Calculated properties

## Ge7S2Se2Te3 (space group R-3m, No. 166)
r2SCAN results
ρ_calc: 5.685 g/cm³
average nearest-neighbour interatomic distance: 2.823 Å
unit-cell edge length a: 4.043 Å
c-axis length: 68.91 Å
average of the 6 shortest interatomic distances from the Ge site: 2.856 Å

## Pb2ZrTiO6 (space group P4/mmm)
HSE06 results
calculated minimum direct energy gap: 2.886 eV

## Mn3GaVSe8 (space group R3m, No. 160), +1% biaxial strain in the (0001) plane
r2SCAN results
remark: doubtful
net magnetic moment μ: 0.54 μ_B/atom

## InAlPAs (space group P3m1, No. 156)
M11 results
calculated minimum direct energy gap: 5.753 eV

## SrZnO2 (space group R-3m, No. 166), -2% biaxial strain in the (10-10) plane
MACE-MPA-0 (machine-learned potential) results
E(ε) − E(0): 6.633 meV/atom
average in-plane stress (tensile positive): -2.732 GPa

## PtLi7 (space group Fm-3m, No. 225), on the lattice of PtAg7
rMS-RPBEl results
D(E) averaged from about 0.2 eV below to about 0.2 eV above EF: 0.368 states/eV per atom

## 2H-LiTaS2
GW (G0W0@PBE) results
calculated band gap: 1.11 eV

## LaY3Zn3Ga (space group R3m, No. 160), R3m order with 25% unlike pairs
PBEsol results
formation enthalpy: -0.40 eV atom⁻¹

## MnCo2Pt8 (space group C2/m, No. 12)
r2SCAN results
net magnetic moment μ: 0.94 μ_B/atom

## Ni2Pd2Cu (space group Cmcm, No. 63)
HSE06 results
remark: doubtful: the cell isn't fully relaxed
calculated band gap: 0.00 eV

## L10 CoPt (space group P4/mmm), spins 120° spiral
PBEsol results
net magnetic moment μ: 0.00 μ_B/atom
expt.: CoPt (P4/mmm): net moment 1.2 μB/atom

## Sr2CrTaO6 (space group P4/mcc)
LAK results
remark: not the ground state; doubtful: it includes the strain energy of another functional's geometry
formation enthalpy: -3.19 eV atom⁻¹